According to optB86b-vdW, W2TeI2 (Cmcm) has an average volume per atom of 30.0 A^3/atom.
At the r2SCAN level, NbTi4N5 (P63/mmc, #194) shows an average volume per atom of 9.7 A^3/atom.
According to r2SCAN, Eu3ClF6 (P63/m) has an average volume per atom of 16.4 A^3/atom.
According to PBEsol, Ti4BiY3O14 (C2/c, #15) has an average volume per atom of 11.7 A^3/atom.
At the r²SCAN+D4 level, Ta2WSeS5 (Cm) shows an average volume per atom of 19.6 A^3/atom.
At the r2SCAN level, TaNaN2 (P-62m, #189) shows an average volume per atom of 18.7 A^3/atom.
At the r2SCAN level, ordered BeTe0.5Se0.5 (Pna21, #33) shows an average volume per atom of 19.8 A^3/atom.
At the r²SCAN+rVV10 level, La3Sb3N (C2/m, #12) shows an average volume per atom of 29.1 A^3/atom.
At the r²SCAN+rVV10 level, Rh2BiO3F3 (P31m, #157) shows an average volume per atom of 13.4 A^3/atom.
According to r2SCAN, Mg3LuCaLiN4 (P21/m, #11) has an average volume per atom of 12.3 A^3/atom.
According to r²SCAN+U, W8Nb8GaInCs6O48 (P1, #1) has an average volume per atom of 15.8 A^3/atom.
At the r²SCAN+rVV10 level, CaRbAs (P4/nmm, #129) shows an average volume per atom of 34.4 A^3/atom.
According to r2SCAN, ordered CaSe0.5S0.5 (Pmmn, #59) has an average volume per atom of 24.9 A^3/atom.
At the r2SCAN level, ordered Ga0.75Al1.25O3 (Cm, #8) shows an average volume per atom of 9.7 A^3/atom.
According to r²SCAN+rVV10, YPS (C2/c, #15) has an average volume per atom of 12.2 A^3/atom. When Y2Si2O7 (C2/m) is measured, the volume is 12.91 Å³/atom (100 K, diffraction).
According to r²SCAN+rVV10, cadmium metaarsenate (P-31m, #162) has an average volume per atom of 11.0 A^3/atom. Experimentally, CdAs2O6 (P-31m) has a volume of 10.91 Å³/atom (293 K, diffraction).
According to HSE06, Zr2CN4 (P-3m1, #164) has an average volume per atom of 12.4 A^3/atom.
According to r2SCAN, Ho4Si2As3 (P-3m1, #164) has an average volume per atom of 22.2 A^3/atom.
According to r²SCAN+rVV10, Ba3Pb6Te2Se7 (P-31m) has an average volume per atom of 32.5 A^3/atom.
According to r²SCAN+rVV10, Ti5S2 (I4/mmm) has an average volume per atom of 16.4 A^3/atom.
According to r2SCAN, Al3OsHf2 (P63/mmc, #194) has an average volume per atom of 16.7 A^3/atom.
At the r²SCAN+rVV10 level, digallium trisulfide (P63cm, #185) shows an average volume per atom of 27.8 A^3/atom. Experimentally, Ga2S3 (Cc) has a volume of 21.34 Å³/atom (294 K, diffraction).
According to r2SCAN, Fe5As2Te2 (C2/m, #12) has an average volume per atom of 17.8 A^3/atom.
At the r2SCAN level, ordered Ba0.1Ca0.9Ir2 (R-3m, #166) shows an average volume per atom of 18.0 A^3/atom.
At the r2SCAN level, Tm2BaO4 (P-6, #174) shows an average volume per atom of 15.0 A^3/atom.
At the r2SCAN level, Al4BaNa2Si4 (I4/mmm, #139) shows an average volume per atom of 21.7 A^3/atom.
According to HSE06, ZrC53 (F-43m, #216) has an average volume per atom of 5.9 A^3/atom.
According to r2SCAN, Pd4Mo8CN5 (P-6m2, #187) has an average volume per atom of 11.8 A^3/atom.
At the r2SCAN level, Sc22CsC17 (P-1, #2) shows an average volume per atom of 15.7 A^3/atom.
At the r2SCAN level, Al3La2SrO9 (P-3m1, #164) shows an average volume per atom of 10.9 A^3/atom.
According to r2SCAN, Ga3Ta2Zr3C (Cmcm, #63) has an average volume per atom of 16.9 A^3/atom.
At the r2SCAN level, Cu4YSrBaO8 (Amm2, #38) shows an average volume per atom of 13.1 A^3/atom.